DFT results

[B3LYP] GaP (gallium monophosphide): bulk modulus = 78 GPa; vs measured: bulk modulus 88.7 GPa